Calculations on orthorhombic calcium zirconium trioxide with PBEsol (remark: without LO-TO splitting) yield a highest Γ-point phonon frequency of 760 cm-1. With r²SCAN, we obtain for rhombohedral RbK2TbCl6 (R3) (remark: 4f levels left out) a calculated energy band gap of 5.97 eV. Calculations on Ag4PbP10 (R3m) with r²SCAN yield a V/N of 21.2 Å³ per atom. With linear response in PBEsol, we obtain for YbIrIn5 (P4/mmm) an electron-phonon coupling constant of 0.23. With r²SCAN+U, we obtain for tetragonal KCoO2 (P4/nmm) a D_calc of 3.78 g/cm³ and an energy relative to competing phases of -32 meV/atom. Measurements on it find a density of 3.65 g/cm³ (tetragonal, powder, directly measured, not X-ray density). Calculations on Li6BaAl (R-3m) (element: Ba) with PBEsol, harmonic yield a softest optical mode frequency at q = 0 in GGA-PBEsol (negative if unstable) of 48 cm-1, an ω_max(Γ) (PBEsol, no NAC) of 383 cm-1, a lowest phonon frequency at cell-doubling q-points (PBEsol, negative if imaginary) of -6 cm-1 and a maximum phonon frequency (PBEsol) of 397 cm-1. With HSE06, we obtain for monoclinic Ca2WO5 (P2_1/c) a calculated smallest valence-to-conduction band separation at the same k-point of 4.91 eV and a D_calc of 5.72 g/cm³. With PBEsol, we obtain for Re2C (P63/mmc) a D_calc of 18.68 g/cm³ and a density of states at the Fermi energy of 0.25 per eV per atom. Calculations on trigonal CuAl2Se3Br2 (P-3m1) (element: Se) with r²SCAN, with a core hole yield a site-averaged selenium 3d5/2 XPS binding energy calculated with a core hole of 55.01 eV and a range of Se 3d5/2 core-level binding energies across sites of 3.11 eV. With r²SCAN, we obtain for tetragonal KCd4As3 (P4/mmm) a V/N of 26.6 Å³ per atom. Measurements on KCd4As3 (R-3m) find a volume of 25.91 Å³/atom (200 K, diffraction). With r²SCAN+rVV10, we obtain for tetragonal CsMgAs (P4/nmm) a D_calc of 4.25 g/cm³ and an E_coh per atom of 2.74 eV/atom. With r²SCAN+U+rVV10, we obtain for cubic TlMnCrCl6 (F-43m) a minimum splitting between the top two valence bands near the VBM of 0.00 eV, a lowest hole effective mass in any crystal direction of 1.90 m0, a hole effective mass in the heaviest direction of 1.90 m0 and a VB1–VB2 splitting at the VBM of 0.27 eV. With r²SCAN, we obtain for cubic SrBi3 (Pm-3m) a solar absorptance of a flat surface of 23 %, a plasmonic FOM (−Re ε/Im ε) at 532 nm of 1.08, a R at 532 nm of 73 %, a visible light transmission (VLT) at 10 nm film thickness of 24 % and a variation of reflectance R with polarisation at 532 nm of 0 points. With r²SCAN+rVV10, from the Fermi surface, we obtain for triclinic NaW3Se9 (P1) an average plasma frequency of 1.73 eV. Calculations on Ti3Ga (I4/mmm) with r²SCAN yield a D_calc of 5.44 g/cm³ and a density of states at the Fermi energy of 0.769 per eV per atom. With r²SCAN, we obtain for monoclinic Be2VN3 (Cc) a magnetization M of 0.00 μB per atom.